formula	space group	system	theory	remark	ionization energy [eV]	lab value
ilmenite-type MgSnO₃	R3̄, rhombohedral	(0001)-oriented surface, thickness t = 18.6 Å	HSE06@PBE	-	7.3	-
trigonal LiNbO₃	-	(112̄0)-oriented surface, thickness t = 10.4 Å	DFT-PBE	-	6.7	-
HfZr3Se8	P-3m1	sheet, 3 layers	HSE06@PBE	-	5.9	-
GeSnO4	Cmmm	(010) surface, 13.3 Å film	HSE06@PBE	-	8.8	-
As₄P₃Br₃	-	neutral P monovacancy (site 2 of 3) in a sheet, cell size N_atoms = 30	DFT (LDA)	doubtful	5.1	-
rock-salt PbSe	Fm3̄m, cubic	(110)-oriented surface, thickness t = 4.4 Å	DFT-HSE06	-	5.2	-
In₂GaAlN₄ (indium gallium aluminum nitride)	P3m1, trigonal	(112̄0)-oriented surface, thickness t = 8.4 Å	HSE06@PBE	-	6.1	-
HfZrNi2Sn2	R3m	(11-20) surface, 8.5 Å film	DFT-PBE	-	3.8	-
2H-AlN	-	(112̄0)-oriented surface, thickness t = 9.4 Å	PBE+D3	-	5.8	AlN (P63mc): ionisation energy = 9.5 eV (air-exposed epitaxial film, unchanged after sputter and anneal, synchrotron ARUPS)
SnSO₄	-	nanosheet	SCAN	-	8.3	-
InGaSSe	R3m, rhombohedral	nanosheet, 3-layer	DFT (LDA)	doubtful	6.3	-
Ca₂NCl	R3̄m, rhombohedral	(112̄0)-oriented surface, thickness t = 5.4 Å	r2SCAN+D3(BJ)-ATM	-	2.8	-
3R-WS2	R3m	sheet, 2 layers	r2SCAN+rVV10	doubtful	5.4	WS2 (R3m): ionisation energy = 5.74 eV (film, 1 layer)
MnPtS4	-	sheet	DFT (LDA)	-	6.4	-
CdZnTe₂ (cadmium zinc telluride)	P3m1, trigonal	(112̄0)-oriented surface, thickness t = 11.0 Å	r2SCAN+D3(BJ)	-	5.5	-
GaAlO3	R-3	(0001) surface, 4.5 Å film	DFT-PBEsol	-	5.9	-
NaO₃Cl	P2₁/m, monoclinic	(001)-oriented surface, thickness t = 18.7 Å	DFT-PBEsol	-	6.8	-
Cd₂SnO₄ (cadmium tin oxide)	Pbam, orthorhombic	(010)-oriented surface, thickness t = 5.0 Å	DFT-PBEsol	-	5.7	-
Re3Se4Cl	P-1	sheet, 2 layers	optB88-vdW	-	6.4	-
KInTe₂ (potassium indium telluride)	I4/mcm, tetragonal	(101)-oriented surface, thickness t = 11.3 Å	AM05	-	4.6	-
PbBrI	R3m	sheet, 2 layers	rev-vdW-DF2	doubtful	6.6	-
ScCu₃In₂O₆ (scandium copper indium oxide)	C2/m, monoclinic	(010)-oriented surface, thickness t = 14.8 Å	DFT-PBEsol	-	4.4	-
Ga₅As₄Sb	Cm, monoclinic	(010)-oriented surface, thickness t = 4.1 Å	DFT-PBEsol	-	5.1	-
wurtzite SiGe	P6₃mc, hexagonal	(112̄0)-oriented surface, 3.9 Å film with H-terminated surfaces	DFT-PBEsol	-	5.5	-
CuPt-ordered InGaP₂	R3m, rhombohedral	(112̄0)-oriented surface, thickness t = 8.1 Å	PBEsol+D3(BJ)	-	5.4	-
lonsdaleite (C)	P63/mmc	(0001) surface, 6.2 Å film, hydrogen-capped	HSE06@PBE	-	4.1	-
WMo₂S₃Se₃	Cm, monoclinic	nanosheet, 2-layer	optB88-vdW	doubtful	4.5	-
zinc-blende ZnSe	-	(110)-oriented surface, thickness t = 10.0 Å	DFT-PBEsol	-	5.7	ionisation energy = 6.82 eV ((110) face)
Ga₂SeS	-	nanosheet	DFT-PBE	doubtful	6.2	-
AgP₂SbSe₆	C2, monoclinic	nanosheet, 2-layer	PBE+D3(BJ)	-	5.4	-
GeSi₂N₄	P2₁/m, monoclinic	(010)-oriented surface, thickness t = 5.9 Å	PBE0@PBE	-	7.4	-
MgZn3O4	P3m1	(11-20) surface, 4.9 Å film	vdW-DF	-	5.6	-